Computed values

crystal & symmetry & case & method & remark & result & experimental value \\
\hline
monoclinic HfO$_2$(010) surface & P2$_1$/c & 10.4 Å thick layer & DFT-PBE & - & EA 1.89 eV & HfO2 (phase not stated): electron affinity 2.7 eV \\
GeO & P4/nmm & sheet, 5 layers & rev-vdW-DF2 & - & EA 3.85 eV & - \\
chalcopyrite AgGaSe2 & I-42d & - & DFT-PBEsol & - & volume 24.3 Å^3/atom & volume 24.26 Å³/atom (diffraction) \\
As$_2$Fe(100) surface & Pnnm & 15.8 Å thick layer & DFT-PBE & doubtful & theoretical energy band gap 0.00 eV & bulk As2Fe (Pnnm): band gap 0.22 eV \\
GeHfV(001) surface & I4/mmm & 7.2 Å thick layer & DFT-PBE & - & average nearest-neighbor distance 2.647 angstrom; distance between the top and bottom atomic planes of the slab 4.509 angstrom; minimum nearest-neighbour distance 2.633 angstrom & - \\
trigonal Te & P3121 & (10-11) surface, 9.5 Å film & DFT-PBE & - & ionization energy 4.47 eV & Te (P3121): ionisation energy 4.9 eV (photoemission threshold) \\
Cd$_4$Hg$_3$MgS$_4$Se$_4$ & P3m1 & - & DFT-PBEsol & doubtful: the gap is so narrow that the bands may be inverted & m$_e$* 0.04 m_0 & - \\
Pb$_6$S$_3$Se$_2$Te & C2/m & - & DFT-PBEsol & - & volume 27.8 Å^3/atom & - \\
BC$_3$Ta$_8$ & P422 & - & MACE-MPA-0 (machine-learned potential) & - & formation energy -0.21 eV/atom & - \\
Al$_4$N$_5$Y(100) surface & C2/m & 17.4 Å thick layer & DFT (LDA) & doubtful: the gap is so narrow that the bands may be crossed or inverted & theoretical direct band gap 0.490 eV & - \\
GeS & - & sheet & DFT-HSE06 & - & theoretical energy band gap 2.44 eV & - \\
IrCo2Al & Immm & (010) surface, 8.2 Å film & DFT-PBE & - & magnetic moment per atom 0.83 Bohr magnetons per atom & - \\
HfMoSi & Pnma & - & PET-MAD-S 1.6 (machine-learned potential) & - & volume 16.5 Å^3/atom & - \\
Mg2Zn2S3Se & P3m1 & (11-20) surface, 7.9 Å film & PBE0@PBE & - & theoretical direct band gap 4.465 eV & - \\
OZn & P4$_2$/mnm & $\mathrm{P_{O}}$ defect, +3% (001) epitaxial strain, dopant fraction 1/16 & DFT-PBEsol & - & net spin magnetisation per cell 1 Bohr magnetons; largest single-site spin moment (m$_{max}$) 0.214 Bohr magnetons & - \\
Si$_8$TiV$_2$Zr & C222 & - & AM05 & - & volume 13.6 Å^3/atom & - \\